Within PBEsol, MoAlB MAB phase in Cmcm is found to have a K_0 of 221 GPa. In experiments on it, the bulk modulus is 232.9 GPa (layered orthorhombic MoAlB, ceramic, 300 K, resonant ultrasound spectroscopy).

NaInSe2 in R-3m was studied in PBEsol, where its K_0 equals 42 GPa.

ordered LiZnAs₀.₇₅P₀.₂₅ in P4̄3m, #215 was studied in PBEsol, where its K_0 equals 63 GPa.

ordered Ta₀.₅Nb₀.₅ in Pm3̄m, #221 was studied in PBE, where its K_0 equals 183 GPa.

sphalerite ZnSe was studied in PBEsol, where its K_0 equals 65 GPa. In the lab, it shows a bulk modulus of 64 GPa.

Within PBEsol, ScAs in Fm3̄m, #225 (on the lattice of ScS) is found to have a K_0 of 161 GPa.

fluorite-type AuGa₂ was studied in PBEsol, where its K_0 equals 87 GPa.

rock-salt SrTe was studied in LDA, where its K_0 equals 39 GPa. When it is measured, the bulk modulus is 39.5 GPa (powder).

Within PET-OMAD-S (machine-learned potential), rock-salt LaTe in Fm3̄m, #225 is found to have a K_0 of 78 GPa. As measured, it has a bulk modulus of 60.6 GPa.

LiYS₂ in R3̄m, #166 was studied in WC, where its K_0 equals 53 GPa.

Within MACE-MPA-0 (machine-learned potential), TiTaC₂ in P4/mmm, #123 is found to have a K_0 of 322 GPa.

Within PBEsol, ordered Ga₀.₂₅Sc₀.₂₅In₀.₅N in R3̄m, #166 is found to have a K_0 of 196 GPa.

Within PBE+D3(BJ), orthorhombic SiS₂ is found to have a K_0 of 17 GPa.

AlB2-type ScB₂ (at 20 GPa) was studied in PBEsol, where its K_0 equals 274 GPa. In the lab, ScB2 (P6/mmm) shows a bulk modulus of 196 GPa (powder, high-pressure X-ray diffraction).

Within PBEsol, BaZn in R3̄m, #166 is found to have a K_0 of 24 GPa.

ordered GaP₀.₅As₀.₅ in P4̄m2, #115 was studied in PBEsol, where its K_0 equals 77 GPa.

zinc-blende BN (+1% biaxial strain in the (111) plane) was studied in PBEsol, where its K_0 equals 360 GPa. When unstrained BN (cubic, F-43m) is measured, the bulk modulus is 400 GPa.

Within PBEsol, antifluorite Rb₂S is found to have a K_0 of 18 GPa.

Within PBEsol, HfSiS4 in I41/amd is found to have a K_0 of 95 GPa.

ordered In₀.₇₅Al₀.₂₅Sb in P4̄m2, #115 was studied in PET-OMAD-S (machine-learned potential), where its K_0 equals 43 GPa.

TiTa₂Ru₃ in P4/mmm, #123 was studied in PET-OMAD-S (machine-learned potential), where its K_0 equals 240 GPa.

Within PET-OMat-S (machine-learned potential), TiMoN in P3m1, #156 is found to have a K_0 of 224 GPa.

CsYTe₂ in R3̄m, #166 was studied in PET-OMAD-S (machine-learned potential), where its K_0 equals 28 GPa.

Within PBE, rock-salt NaF in Fm3̄m, #225 is found to have a K_0 of 46 GPa. When it is measured, the bulk modulus is 46.4 GPa (300 K, Birch equation fit, diamond anvil X-ray diffraction).